DFT results

With r2SCAN+rVV10, we obtain for tetragonal Tl9SmTe6 (I4/m, tetragonal) a formation energy of -0.58 eV/atom. Calculations on rhombohedral Sc2AuZn16 (R3m, rhombohedral) with DFT-r2SCAN yield a formation energy of -0.24 eV/atom. Calculations on Na2AgSb (Cmcm) with DFT-r2SCAN yield a formation energy of -0.45 eV/atom. With r2SCAN+U, we obtain for monoclinic TaVO5 (C2/c, monoclinic) a formation energy of -2.76 eV/atom. With DFT-r2SCAN, we obtain for orthorhombic SrPdCd4 (Pmma, orthorhombic) a formation energy of -0.37 eV/atom. With DFT-r2SCAN, we obtain for cubic titanium monoantimonide (TiSb) (Fm-3m, cubic) a formation energy of -0.40 eV/atom. In the lab, TiSb (P63/mmc) shows a formation enthalpy of -126.6 kJ/mol (powder, 298 K, high-temperature direct synthesis calorimetry). With DFT-r2SCAN, we obtain for Ti4Rh4InSb3 (P-43m) a formation energy of -0.78 eV/atom. With DFT-HSE06, we obtain for scheelite lutetium orthovanadate a formation energy of -3.05 eV/atom. Calculations on B2 ScRu with r2SCAN+rVV10 yield a formation energy of -0.55 eV/atom. Experimentally, it has a formation enthalpy of -89 kJ/mol (powder, direct synthesis calorimetry). Calculations on C14 Laves phase TiFe2 (P63/mmc, hexagonal) with DFT-r2SCAN yield a formation energy of -0.21 eV/atom. Measurements on it find a formation enthalpy of -87.4 kJ/mol, or -0.302 eV/atom. Calculations on orthorhombic ScHf2Sn (Cmcm, orthorhombic) with r2SCAN+rVV10 yield a formation energy of -0.46 eV/atom. Calculations on HfPtZn (Pnma) with DFT-PBEsol yield a formation energy of -0.77 eV/atom. Calculations on hexagonal Zr3TaN4 (P-6m2, hexagonal) with DFT-r2SCAN yield a formation energy of -1.72 eV/atom. With DFT-HSE06, we obtain for LuWO4 (P-1) a formation energy of -2.70 eV/atom. With DFT-r2SCAN, we obtain for rhombohedral ZrMoN2 (R-3m, rhombohedral) a formation energy of -1.06 eV/atom. With r2SCAN+U, we obtain for monoclinic Bi7Cu16O28(PO4) (C2, monoclinic) a formation energy of -0.99 eV/atom.